DFT results

Ti3Cu2Ga (P4/mmm), (110) surface, 7.9 Å film by DFT (LDA) (remark: doubtful: it includes the strain energy of another functional's geometry) => surface energy 2.03 J/m²
Mn2La2O3Se2 (I4/mmm) by DFT-r2SCAN (remark: not the ground state) => maximum spin magnetic moment on a single atom 4.211 μB [expt.: ordered moment 4.147 μB (for Mn, 6 K, neutron powder diffraction)]
Ag2Pd (I4/mmm), (001) surface, film thickness 11.8 Å by WC => surface energy 1.28 J/m²
high-pressure clinoenstatite (MgSiO3) (C2/c), H substituting for O (4-fold site), 1 in 24 by DD-r²SCANH => calculated energy gap between occupied and unoccupied states 4.425 eV, net spin magnetisation per cell 1 μB, maximum spin magnetic moment on a single atom 0.130 μB
AgSeF5 (Cc), O substituting for F (site 5 of 5), 1 in 20 by DFT-PBEsol => calculated widest band gap in the vicinity of the Fermi level 2.676 eV, calculated energy gap between occupied and unoccupied states 0.000 eV
Pb3Sr5F (Fmmm), arsenic replacing lead (As_Pb) (9-fold site), 1/12 substitution by DFT-r2SCAN => N(E) within ~0.4 eV of EF 0.503 states/eV per atom
BaNi3P2 (C2/m) by r²SCAN+rVV10 => cell volume per atom 16.2 Å^3/atom
Mg2SrAs2 (P-3m1), (10-11) surface, film thickness 13.5 Å by BEEF-vdW => electron affinity (EA) 2.68 eV
VTaC2 (C2/m), (100) surface, 12.9 Å film by DFT-r2SCAN => work function Φ 3.88 eV
1T-tantalum disulphide by r²SCAN+D3(BJ) => cell volume per atom 19.4 Å^3/atom [expt.: TaS2 (Fmm2): volume 35.06 Å³/atom (diffraction)]
TaSi2C3 (P3m1), (11-20) surface, 8.5 Å film by DFT (LDA) (remark: doubtful: it includes the strain energy of another functional's geometry) => surface energy 1.43 J/m²
SnInI3 (R-3) by mBJ => calculated widest band gap in the vicinity of the Fermi level 1.892 eV, calculated energy gap between occupied and unoccupied states 1.892 eV
Hf3TaNb2C6 (C2/m), (010) surface, 4.8 Å film by HSE12s => N(E) within ~0.2 eV of EF 0.320 states/eV per atom
CdHgS2 (Pna21), (100) surface, 3.6 Å film by TASK => electron affinity (EA) 3.29 eV
In4AlPAs4 (I-4m2) by DFT-r2SCAN => directionally averaged hole effective mass (harmonic mean) 0.115 m0
SnCs2Br3ClI2 (Fmm2) by DFT-PBEsol => me* 0.30 m0
α-gallium sesquioxide, scandium replacing gallium (Sc_Ga), 1/16 substitution by B1WC => calculated widest band gap in the vicinity of the Fermi level 4.478 eV, calculated energy gap between occupied and unoccupied states 4.478 eV [expt.: undoped Ga2O3 (α, corundum, R-3c): band gap 5.1 eV]
Ag4SSe (P4mm) by DFT (LDA) => calculated widest band gap in the vicinity of the Fermi level 0.438 eV, calculated energy gap between occupied and unoccupied states 0.438 eV
Nb4Ag3CuO12 (P1) by r²SCANh (remark: doubtful: it includes the strain energy of another functional's geometry) => ΔE_mix vs. P21/c CuNbO3 and P21/c AgNbO3 17.92 meV atom⁻¹
Ca4Bi2Sb (I-42d), neutral Sb-on-Bi antisite, 28-atom cell by MS-PBEl => N(E) within ~0.4 eV of EF 0.583 states/eV per atom
Ba2CaTeO6 (Fm-3m), (110) surface, 8.9 Å film by DFT-r2SCAN => electron affinity (EA) 2.74 eV
Ni5Co3 (P2/m) by DFT-r2SCAN => N(E) within ~0.4 eV of EF 0.925 states/eV per atom, spin polarization near the Fermi level -70.90 %, maximum spin magnetic moment on a single atom 2.006 μB
SnPbSe2 (P-1), arsenic replacing selenium (As_Se) (next to 2 Pb and 4 Sn), 1/12 substitution by DFT-PBEsol => energy of substitution 1.04 eV
NbHf4TiC6 (P3m1), oxygen replacing carbon (O_C) (site 1 of 6), 1/24 substitution by DFT-r2SCAN => a 3.228 angstrom, unit cell dimension c 15.78 angstrom, average bond length at the dopant site (6 nearest neighbors) 2.352 angstrom, volume change per atom -0.218 %
germanium monophosphide (R3m), two-dimensional crystal, 1L by HSE12 => calculated minimum direct band gap 3.215 eV [expt.: bulk GeP (C2/m): band gap 0.9 eV]
YTi2Al4 (I4/mmm), (100) surface, 10.3 Å film by DFT-r2SCAN => surface energy 1.81 J/m²
Cu9Ca2Sr (C2/m), (100) surface, film thickness 8.4 Å by DFT-PBEsol => surface energy 1.04 J/m²
Al2ScN3 (P-6m2), mercury replacing aluminum (Hg_Al) (site 1 of 3), 1/12 substitution by DFT-PBEsol => net spin magnetisation per cell 0.999 μB, maximum spin magnetic moment on a single atom 0.181 μB
Mg2C (Fm-3m) by DFT (LDA) => cell volume per atom 13.1 Å^3/atom
TaNiSr2O6 (I4/m), sodium replacing strontium (Na_Sr), 1/8 substitution by PBEsol+DMFT => maximum dynamically screened moment of a d shell in the paramagnetic state 0.614 μB, maximum instantaneous local moment of a d shell 1.306 μB
Y2Ru3PtSi4 (P-4m2), neutral Si vacancy (next to 2 Pt, 2 Ru and 1 Si), 30-atom cell, from the pure elements by DFT-r2SCAN => E_f 3.33 eV
Nb4Li4SO7 (Cm) by DFT-r2SCAN => me* 2.22 m0